Task: estimate the DFT (PBEsol) result for Cu3Al in Pmmn (with the a axis shorter than b).
Answer: lattice parameter along the a axis 4.175 angstrom, lattice parameter b 5.1232 angstrom and c 4.4688 angstrom

Task: estimate the DFT (PBEsol) result for layer-ordered B-substituted AlN (layered hexagonal, no buckling allowed, 25 cation% B in total, all in alternate basal planes) (Al36B12N48 supercell, cell shape and volume relaxed to zero stress) (remark: not checked against measurements).
Answer: unit-cell edge length a 3.264 angstrom and lattice parameter c 4.028 angstrom

Task: estimate the r²SCAN+rVV10 result for perovskite NdAlO3 (stress-free, space group R-3c, pseudocubic axes a ≤ b ≤ c) (remark: functionals give different space groups).
Answer: unit-cell edge length a 3.746 angstrom, lattice parameter b 3.747 angstrom, c 3.747 angstrom and volume per formula unit 52.60 Å³

Q: What does r2SCAN meta-GGA give for polar orthorhombic (Pca21) ZrO2 with 12.5% Ce on the cation sites, the dopants filling adjacent cation planes in turn, normal to the a axis (Zr28Ce4O64 supercell, cell shape and volume relaxed to zero stress)?
A: The unit-cell edge length a is 5.326 angstrom, the lattice constant b is 5.124 angstrom and the lattice parameter c is 5.146 angstrom.

Task: estimate the DFT-LDA result for rocksalt-phase AlN, O on 6.25% of anion sites, compensating cation vacancies on 2.08% of cation sites (Al47N45O3 supercell, cell shape and volume relaxed to zero stress) (remark: not checked against measurements).
Answer: unit-cell edge length a 4.007 angstrom

Q: What does r²SCAN+rVV10 give for polar orthorhombic (Pca21) HfO2 with Ti on 6.25% of the cation sites ((001) thin film under -3% biaxial strain, one quasirandom Hf30Ti2O64 supercell) (remark: not checked against measurements)?
A: The unit-cell edge length a is 5.065 angstrom, the lattice constant b is 4.849 angstrom and the lattice parameter c is 5.131 angstrom.

Task: estimate the r2SCAN meta-GGA result for planar-constrained hexagonal h-AlN with 25% of the cations replaced by Mg and 12.5% by Ta (film constrained in plane to the (0001) net of the wurtzite phase, equibiaxial strain +2%, alloy modeled by one Al30Mg12Ta6N48 SQS) (remark: not checked against measurements).
Answer: unit-cell edge length a 3.286 angstrom and lattice parameter c 4.383 angstrom

Q: What does r2SCAN meta-GGA give for hexagonal Ni12Li2P7 in P-6?
A: The lattice parameter along the a axis is 8.935 angstrom and the c is 3.514 angstrom.
Experiment gives Ni12Li2P7 (P-6) a = 9.037, c = 3.584 Å (diffraction).

Task: estimate the r2SCAN meta-GGA result for wurtzite Al0.75Sc0.25N with Y on 8.33% of the cation sites ((0001) film at +2% biaxial strain, one quasi-random Al32Sc12Y4N48 cell) (remark: not checked against measurements).
Answer: unit-cell edge length a 3.353 angstrom and lattice parameter c 4.929 angstrom

Q: What does DFT (PBEsol) give for Ca/Zr co-substituted wurtzite AlN with cation-site fractions of 4.17% Ca and 4.17% Zr (zero external stress, random alloy modelled by one Al44Ca2Zr2N48 SQS) (remark: not checked against measurements)?
A: The unit-cell edge length a is 3.164 angstrom and the lattice parameter c is 5.013 angstrom.

Q: What does r2SCAN meta-GGA give for rock salt Ga0.75Sc0.25N with B on 12.5% of the cation sites (stress-free, one quasi-random Ga30Sc12B6N48 cell) (remark: not checked against measurements)?
A: The unit-cell edge length a is 4.330 angstrom.

Q: What does r2SCAN meta-GGA give for vacancy-compensated Gd-doped Pca2₁ ZrO2, Gd on 12.5% of cation sites and vacancies on 3.12% of O sites ((111) thin film under +2% biaxial strain, one quasirandom Zr28Gd4O62 supercell) (remark: not checked against measurements; the polar phase is strongly distorted; a more distorted form of the stress-free polar phase is lower)?
A: The unit-cell edge length a is 5.346 angstrom, the lattice constant b is 5.169 angstrom and the lattice parameter c is 5.208 angstrom.

Q: What does DFT (PBEsol) give for polar orthorhombic (Pca21) ZrO2 with Ba on 3.12% of the cation sites and Ta on 6.25% of the cation sites (stress-free, one quasi-random Zr29Ta2BaO64 cell) (remark: not checked against measurements)?
A: The unit-cell edge length a is 5.272 angstrom, the lattice constant b is 5.068 angstrom and the lattice parameter c is 5.089 angstrom.

Task: estimate the r²SCAN+rVV10 result for layered hexagonal (held flat) GaN with La on 16.7% of the cation sites (clamped to the wurtzite phase's (0001) plane at +2% biaxial strain, one quasi-random Ga40La8N48 cell) (remark: not checked against measurements).
Answer: unit-cell edge length a 3.379 angstrom and lattice parameter c 5.207 angstrom

Task: estimate the r2SCAN meta-GGA result for C14 Laves phase Cu3Mg2Si.
Answer: lattice parameter along the a axis 4.974 angstrom and c 7.820 angstrom
Measurements on it find a = 5.001, c = 7.872 Å (X-ray diffraction).

Task: estimate the DFT (PBEsol) result for perovskite BaSnO3 ((001) film at +3% biaxial strain, space group Fmmm, pseudocubic axes a ≤ b) (remark: not checked against measurements; its symmetry isn't settled).
Answer: unit-cell edge length a 4.246 angstrom, lattice parameter b 4.246 angstrom, c 4.044 angstrom, volume per formula unit 72.92 Å³ and average bond angle at the anions bridging octahedra 172.1 degrees

Q: What does DFT (PBEsol) give for wurtzite-type ZnO with cadmium substituted on 16.7% of the cation sites (zero external stress, random alloy modelled by one Zn40Cd8O48 SQS) (remark: not checked against measurements)?
A: The unit-cell edge length a is 3.289 angstrom and the lattice parameter c is 5.289 angstrom.

Q: What does r2SCAN meta-GGA give for layered hexagonal (held flat) Al0.67Sc0.33N with Zn on 12.5% of the cation sites and compensating vacancies on 4.17% of the N sites (stress-free, one quasi-random Al26Sc16Zn6N46 cell) (remark: not checked against measurements)?
A: The unit-cell edge length a is 3.470 angstrom and the lattice parameter c is 4.300 angstrom.

Q: What does DFT (PBEsol) give for wurtzite-type GaN with yttrium substituted on 16.7% of the cation sites ((0001) thin film under 0% biaxial strain, one quasirandom Ga40Y8N48 supercell) (remark: not checked against measurements)?
A: The unit-cell edge length a is 3.287 angstrom and the lattice parameter c is 5.250 angstrom.

Q: What does DFT (PBEsol) give for zincblende AlN with 2.08% of the cations replaced by Be and 2.08% of the anions by O (zero external stress, random alloy modelled by one Al47BeN47O SQS) (remark: not checked against measurements)?
A: The unit-cell edge length a is 4.370 angstrom.

Task: estimate the r²SCAN+rVV10 result for cation–anion codoped Pca2₁ HfO2 (Sc on 3.12% of cation sites, F on 1.56% of anion sites) (zero external stress, random alloy modelled by one Hf31ScO63F SQS) (remark: not checked against measurements).
Answer: unit-cell edge length a 5.230 angstrom, lattice constant b 5.018 angstrom and lattice parameter c 5.046 angstrom

Task: estimate the r²SCAN+rVV10 result for layered hexagonal (held flat) Al0.67Sc0.33N with Mg on 8.33% of the cation sites and Ti on 8.33% of the cation sites (stress-free, one quasi-random Al24Sc16Ti4Mg4N48 cell) (remark: not checked against measurements).
Answer: unit-cell edge length a 3.466 angstrom and lattice parameter c 4.309 angstrom

Q: What does DFT (PBEsol) give for Al2Ti in Cmmm (with the a axis shorter than b)?
A: The lattice parameter along the a axis is 3.9009 angstrom, the lattice parameter b is 12.0533 angstrom and the c is 3.9702 angstrom.
Experimentally, it has a = 3.959, b = 12.094, c = 4.032 Å (diffraction, on the paper's own axes).

Task: estimate the r2SCAN meta-GGA result for orthorhombic AlPd2Sr2 in Fdd2 (unit cell chosen so that c < a < b).
Answer: lattice parameter along the a axis 10.417 angstrom, lattice parameter b 15.693 angstrom and c 6.037 angstrom
In experiments on AlPd2Sr2 (Fdd2), a = 10.415, b = 15.582, c = 6.044 Å (293 K, diffraction, on the paper's own axes).

Task: estimate the r²SCAN+rVV10 result for zb-GaN:Nd with Nd on 16.7% of cation sites (zero external stress, random alloy modelled by one Ga40Nd8N48 SQS) (remark: not checked against measurements).
Answer: unit-cell edge length a 4.643 angstrom

Q: What does DFT (PBEsol) give for Si-substituted rutile TiO2 (1 Si_Ti per 8-f.u. cell) (stress-free, space group C2/m, the ideal rutile cell's axes a ≤ b) (remark: not checked against measurements)?
A: The unit-cell edge length a is 4.551 angstrom, the lattice parameter b is 4.551 angstrom, the c is 2.913 angstrom, the volume per formula unit is 30.16 Å³ and the maximum deviation of the cell angles from 90° is 0.3 degrees.

Task: estimate the DFT-LDA result for polar orthorhombic (Pca21) HfO2 with Ce on 6.25% of the cation sites ((001) thin film under -2% biaxial strain, one quasirandom Hf30Ce2O64 supercell) (remark: not checked against measurements).
Answer: unit-cell edge length a 5.096 angstrom, lattice constant b 4.906 angstrom and lattice parameter c 5.102 angstrom

Q: What does r²SCAN+rVV10 give for Al0.75Sc0.25N:Be (layered hexagonal, planarity enforced, Be = 18.8% of cations, compensating V_N = 6.25% of N sites) (zero external stress, random alloy modelled by one Al27Sc12Be9N45 SQS) (remark: not checked against measurements)?
A: The unit-cell edge length a is 3.365 angstrom and the lattice parameter c is 4.232 angstrom.

Task: estimate the r²SCAN+rVV10 result for wurtzite-type AlN with gadolinium substituted on 16.7% of the cation sites ((0001) thin film under -3% biaxial strain, one quasirandom Al40Gd8N48 supercell) (remark: not checked against measurements).
Answer: unit-cell edge length a 3.131 angstrom and lattice parameter c 5.220 angstrom

Task: estimate the DFT-LDA result for vacancy-compensated Sc-doped Pca2₁ Hf0.25Zr0.75O2, Sc on 6.25% of cation sites and vacancies on 1.56% of O sites (zero external stress, random alloy modelled by one Zr23Hf7Sc2O63 SQS) (remark: not checked against measurements).
Answer: unit-cell edge length a 5.195 angstrom, lattice constant b 5.006 angstrom and lattice parameter c 5.033 angstrom

Q: What does r²SCAN+rVV10 give for perovskite (SrHfO3)_8 containing 1 substitutional Si at Hf positions (fully optimized at 0 GPa, space group R-3, pseudocubic axes chosen so that a ≤ b ≤ c) (remark: not checked against measurements)?
A: The unit-cell edge length a is 4.025 angstrom, the lattice parameter b is 4.025 angstrom, the c is 4.025 angstrom, the volume per formula unit is 65.22 Å³, the average bond angle at the anions bridging octahedra is 161.7 degrees and the maximum deviation of the cell angles from 90° is 0.1 degrees.

Task: estimate the DFT (PBEsol) result for cubic zinc-blende AlN with 8.33% of the cations substituted by Mg and 8.33% by Ti (zero external stress, random alloy modelled by one Al40Mg4Ti4N48 SQS) (remark: not checked against measurements).
Answer: unit-cell edge length a 4.419 angstrom